compound; symmetry; system; theory; remark; result; experimental value
Ba₂La₂O₂SeS₂; C2/m; -; SevenNet-0 (machine-learned potential); -; bulk modulus B_0 35 GPa; -
Co₄Rh; I4/m; +2% biaxial strain in the (001) plane, other dimensions held; DFT (PBEsol); -; "mean density of states in a window of roughly ±0.2 eV centred on E_F 1.238 states/eV per atom; degree of spin polarisation around E_F -65.39 %; highest spin moment of any atom 1.791 μ_B"; -
In₂B₃As₂Sb₃; R3m; -; SevenNet-0 (machine-learned potential); -; ΔE_f 0.2 eV atom⁻¹; -
Sr₂InO₃F; P4/nmm; on the lattice of Ba2InO3F; DFT (r2SCAN); -; lowest optical phonon frequency at Γ (imaginary shown as negative) -66.08 cm⁻¹; -
Al₃B₃As₄Sb₂; P3m1; -1.5% biaxial strain in the (0001) plane; DFT (r2SCAN); -; out-of-plane strain normal to (0001) 0.564 %; -
Ca2FeO3; Immm; -; DFT (LDA); -; "mean density of states in a window of roughly ±0.2 eV centred on E_F 0.494 states/eV per atom; degree of spin polarisation around E_F -70.62 %"; -
Nb4CN; P-3m1; -; hybrid DFT (HSE06); -; lowest optical phonon frequency at Γ (imaginary shown as negative) 82.64 cm⁻¹; -
WTiN; P2/m; -; DFT (r2SCAN); -; mean atomic volume 12 Å³/atom; -
Ni₂Ga₂Al; P3̄m1; +1% biaxial strain in the (0001) plane; DFT (r2SCAN); -; "lattice constant a 4.054 Å; lattice constant c 4.818 Å; calculated density 6.871 g/cm³; mean NN distance 2.408 Å; shortest center-to-vertex distance in the Ga coordination polyhedron 2.401 Å; distance from gallium to the furthest atom in its first coordination sphere 2.905 Å"; -
CaY₂O₄; Cmcm; -; HSE06+BSE; -; refractive index at 589 nm including excitonic effects 2.056; -
MgPb₂SnS₄; P2/m; +2.4% uniaxial strain along [100], other dimensions held; DFT (r2SCAN); without LO-TO splitting; maximum zone-center phonon frequency (no LO-TO splitting) 244 cm⁻¹; -
Sb₂Te₃; I4₁md; on the lattice of In2Te3; DFT (r2SCAN); without LO-TO splitting; maximum zone-center phonon frequency (no LO-TO splitting) 148 cm⁻¹; unstrained Sb2Te3 (rhombohedral, R-3m): highest zone-centre phonon 165 cm⁻¹ (Raman spectroscopy)
Cs₂P₂SO₅; Imm2; -; DFT (PBEsol); -; "lattice constant a 6.721 Å; length of lattice vector b 8.493 Å; lattice constant c 8.185 Å; calculated density 3.126 g/cm³; mean NN distance 1.942 Å"; -
TaIr; Cmmm; -; TASK; -; computed band gap E_g 0.0 eV; -
WTi₃N₄; Cmm2; -; DFT (r2SCAN); -; mean atomic volume 10 Å³/atom; -
NaPSe₂; R3̄m; -; LC-ωPBE; -; computed band gap E_g 5.1 eV; -